Simulation summary

PET-OMAD-S (machine-learned potential) predicts that Cd3PbS3Te (P3m1) has an E$_{f}$ of -0.45 eV atom⁻¹. HSE06 gives InGa$_{4}$P$_{2}$As$_{3}$ (R3m) (external pressure of 2 GPa) (remark: without LO-TO splitting) a highest Γ-point phonon frequency of 389 cm^-1. PBEsol predicts that Y$_{6}$Ag$_{3}$AuIn$_{2}$ (I4mm) has an average volume per atom of 23.7 A^3/atom. PBEsol gives TlIn$_{4}$I$_{5}$ (Immm) an average volume per atom of 39.7 A^3/atom. HSE06 gives LaAuSe2 (Pnnm) (-3% biaxial strain in the (010) plane) a cell parameter a of 6.393 Å, a b lattice parameter of 7.887 Å, a lattice constant c of 4.475 Å, a crystal density of 7.268 g/cc, a mean nearest-neighbor separation of 2.581 Å and a minimum first-shell distance around La of 3.010 Å. optB88-vdW gives Sn$_{4}$TiS$_{4}$Se$_{6}$ (P3m1) an E$_{f}$ of -0.53 eV atom⁻¹. HSE12s gives NiPtAl2 (Fm-3m) an average volume per atom of 13.1 A^3/atom. evGW0@PBEsol gives t-lanthanum niobate (-1.5% uniaxial strain parallel to [001]) a calculated smallest valence-to-conduction band gap at the same k-point of 6.508 eV. Experiment gives LaNbO4 (C2/c) an optical gap of 4.35 eV (from a fit that allows for excitons, at an unstated temperature, by diffuse reflectance, on a powder). HSE06 predicts that indium(III) arsenate (I4$_{1}$/amd) has a minimum optical phonon frequency ω$_{min}$ at the Γ point (imaginary modes negative) of 86.87 cm^-1. TASK predicts that GdTlS$_{2}$ (R$\bar{3}$m) has a largest local magnetic moment (spin contribution) of 6.765 Bohr magnetons. r2SCAN gives CdGa$_{2}$SnO$_{6}$ (P$\bar{3}$m1) (remark: doubtful: it includes the strain energy of another functional's geometry) an E$_{f}$ of -1.74 eV atom⁻¹. SOGGA gives lithium monoboride (P6$_{3}$/mmc) a calculated electronic band gap of 0.00 eV.